{"compound": "Cu", "space_group": "Fm-3m", "system": "(111) surface, 4.1 Å film", "method": "BLYP", "DOS near E_F (about ±0.2 eV) [states/eV per atom]": 0.341}
{"compound": "trigonal SnSi2Ge3", "space_group": "P3m1", "system": "(11-20) face, 4.1 Å layer with hydrogen surface passivation", "method": "DFT (PBE)", "slab thickness between the outermost non-H nuclei [Å]": 2.217, "minimum interatomic distance excluding H atoms [Å]": 2.407}
{"compound": "cotunnite-type barium bromide", "system": "(0 0 1) face, d_slab = 9.9 Å", "method": "r2SCAN meta-GGA", "mean distance to the closest neighbouring atom [Å]": 3.216, "distance between the top and bottom atomic planes of the slab [Å]": 8.589, "closest atom–atom distance [Å]": 3.165}
{"compound": "tetragonal SrCu2Sb2", "space_group": "P4/nmm", "system": "(1 1 0) face, d_slab = 4.5 Å", "method": "WC", "DOS near E_F (about ±0.2 eV) [states/eV per atom]": 0.413}
{"compound": "orthorhombic InAlP2", "space_group": "Pmc21", "system": "(0 1 0) face, d_slab = 20.8 Å", "method": "DFT (PBEsol)", "calculated energy gap [eV]": 1.3, "experiment": "In0.5Al0.5P (zincblende random alloy, F-43m): smallest direct gap = 2.6 eV (film, low-temperature optical absorption)"}
{"compound": "InGaAl4N6", "space_group": "P3m1", "system": "Sc substituting for Al (site 3 of 4), 1 in 16", "method": "DFT (PBE)", "unit cell dimension a [Å]": 3.229, "lattice constant c [Å]": 15.73, "average distance from the dopant site to its 4 nearest neighbors [Å]": 2.063, "volume change per atom [%]": 1.377}
{"compound": "fluorite-type scandium dihydride", "system": "point defect O_H, 12.5% O doping", "method": "DFT (PBEsol)", "DOS near E_F (about ±0.4 eV) [states/eV per atom]": 0.325}
{"compound": "tetragonal LiIn2Ag", "space_group": "P4/mmm", "method": "PET-OMat-S (machine-learned potential)", "LiAg3–LiIn3 mixing energy (Pm-3m endmembers as reference) [meV per atom]": -32.42}